Compound & Symmetry & Case & Functional & Cell volume per atom [Å3/atom] & measured \\
\hline
InGa4Sb5 & #160 & (0001) biaxial strain, ε = +1.2% & r2SCAN & 30.6 & - \\
MgRuIrAl & F-43m & - & r2SCAN+SOC & 13.9 & - \\
Sc2Se2Te & Immm & - & GAM & 28.7 & - \\
Te & #148 & - & PET-OMAD-S (machine-learned potential) & 32.9 & Te (P3121): volume = 33.99 Å³/atom (diffraction) \\
NH4Cl & #215 & - & PBEsol & 9.0 & - \\
W4GeSi7 & #99 & - & MS-PBEl & 13.6 & - \\
Hg2Zn3Se2Te3 & #160 & - & LDA & 27.6 & - \\
ZrSe2 & #61 & - & LDA & 21.8 & - \\
TiGe & #123 & - & OFR2 & 17.0 & - \\
Mg2HgZnTe4 & #25 & - & mBEEF & 32.6 & - \\
Cr2Fe & #63 & - & PBEsol & 11.0 & - \\
Ca2YMg3 & #123 & - & PBEsol & 28.9 & - \\
CsOsF6 & #166 & - & r2SCAN+D3(BJ) & 18.2 & - \\
Sr3Ca3PbS8 & #166 & - & SevenNet-0 (machine-learned potential) & 27.1 & - \\
Al4P3As & #121 & - & GFN1-xTB (tight binding) & 21.4 & - \\
GaBN2 & #115 & - & PET-OMAD-S (machine-learned potential) & 8.4 & - \\
NaGeP & #156 & - & MS2 & 21.6 & - \\
CaFePtSi2 & I-4m2 & - & PBEsol & 15.8 & - \\
KNO3 & R3m & - & SCAN & 14.8 & volume = 15.53 Å³/atom (298 K, diffraction) \\
BeCd3Te3Se & #160 & - & PET-OMAD-S (machine-learned potential) & 29.2 & - \\
Cu2GaS3 & #8 & - & HSE06 & 18.5 & - \\
BeZn3Te4 & I-42m & - & MACE-MPA-0 (machine-learned potential) & 28.0 & - \\
MoRu3Si2 & #123 & - & PET-OMAD-S (machine-learned potential) & 12.9 & - \\
Zn5S4Te & P3m1 & - & r2SCAN & 21.3 & - \\